LDA gives RbCa2Cl5 (space group Immm) (+3.6% shear strain between [010] and [100]) (remark: without LO-TO splitting) a top zone-centre optical mode of 283 cm^-1.
PBEsol predicts that AuS₂V (space group R-3m) (remark: without LO-TO splitting) has a top zone-centre optical mode of 484 cm^-1.
GFN1-xTB (tight binding) gives Ga4AlP4Sb (space group Imm2) (remark: without LO-TO splitting) a top zone-centre optical mode of 417 cm^-1.
CHGNet 0.3.0 (machine-learned potential) predicts that BNi₂ (space group I4/mcm) (remark: without LO-TO splitting) has a top zone-centre optical mode of 382 cm^-1.
In experiments on unstrained Si (4-layer polytype, P63/mmc), the highest zone-centre phonon is 516 cm⁻¹ (powder, Raman at room temperature). r2SCAN predicts that hexagonal diamond Si (space group P6₃/mmc) (-1.5% (10-10) biaxial strain) (remark: without LO-TO splitting) has a top zone-centre optical mode of 529 cm^-1.
Experiment gives unstrained Bi2SeTe2 (R-3m) a highest zone-centre phonon of 154.7 cm⁻¹ (4 K, Raman scattering). r²SCAN+D3(BJ) gives tetradymite-type Bi₂SeTe₂ (space group R-3m) (applied [11-20]–[1-100] shear of +3.6%) (remark: without LO-TO splitting) a top zone-centre optical mode of 155 cm^-1.
HSE06 gives CoMo₂Ta₃ (space group P4/mmm) (remark: without LO-TO splitting) a top zone-centre optical mode of 261 cm^-1.
vdW-DF2 predicts that AgCRuSc₂ (space group P4/mmm) (remark: without LO-TO splitting) has a top zone-centre optical mode of 677 cm^-1.
r2SCAN gives AlAsB₃Sb₃ (space group Amm2) (under 1.5 GPa) (remark: without LO-TO splitting) a top zone-centre optical mode of 608 cm^-1.
HSE06 predicts that AgMgPt₆ (space group Fm-3m) (remark: without LO-TO splitting) has a top zone-centre optical mode of 262 cm^-1.
HSE06 gives Zn2Al (space group I4/mmm) (remark: without LO-TO splitting) a top zone-centre optical mode of 321 cm^-1.
SevenNet-l3i5 (machine-learned potential) predicts that B4N2PAs (space group R3m) (remark: doubtful: it relaxed to a cell whose proportions differ from the given one's by over 8%; without LO-TO splitting) has a top zone-centre optical mode of 1088 cm^-1.
HSE06+D3 gives Ar (space group Pm-3n) (remark: without LO-TO splitting) a top zone-centre optical mode of 83 cm^-1.
r2SCAN predicts that Ge₃S₂Se₂Sn (space group R3m) (remark: doubtful: it relaxed to a cell whose proportions differ from the given one's by over 8%; without LO-TO splitting) has a top zone-centre optical mode of 272 cm^-1.
r2SCAN predicts that Ba₂BiO₆Ta (space group R-3) (remark: without LO-TO splitting) has a top zone-centre optical mode of 775 cm^-1.
HSE06 predicts that BiPSc₂ (space group P6₃/mmc) (+0.5% (11-20) biaxial strain) (remark: without LO-TO splitting) has a top zone-centre optical mode of 291 cm^-1.
r2SCAN gives ordered AlP₀.₂As₀.₈ (space group R3m) (remark: without LO-TO splitting) a top zone-centre optical mode of 445 cm^-1.
EAM (force field) predicts that CoAuCu (space group P3m1) (remark: without LO-TO splitting) has a top zone-centre optical mode of 234 cm^-1.
r2SCAN predicts that BPSi₂ (space group I-42d) (remark: without LO-TO splitting) has a top zone-centre optical mode of 764 cm^-1.
HSE06 gives Al₂GaTi₃ (space group Cmmm) (remark: without LO-TO splitting) a top zone-centre optical mode of 331 cm^-1.
rVV10 gives Cl₄O₄Sc₃V (space group Fmm2) (remark: without LO-TO splitting) a top zone-centre optical mode of 641 cm^-1.
When Ga2S3 (Cc) at ambient pressure is measured, the highest zone-centre phonon is 411 cm⁻¹ (powder, infrared spectroscopy). r²SCAN+D3(BJ)-ATM gives monoclinic Ga2S3 (space group Cc) (at 8 GPa) (remark: without LO-TO splitting) a top zone-centre optical mode of 435 cm^-1.
HSE06 gives Sr2Au (space group Cmce) (remark: without LO-TO splitting) a top zone-centre optical mode of 101 cm^-1.
PBEsol predicts that V3Mo3Al2C4 (space group P-3m1) (remark: without LO-TO splitting) has a top zone-centre optical mode of 709 cm^-1.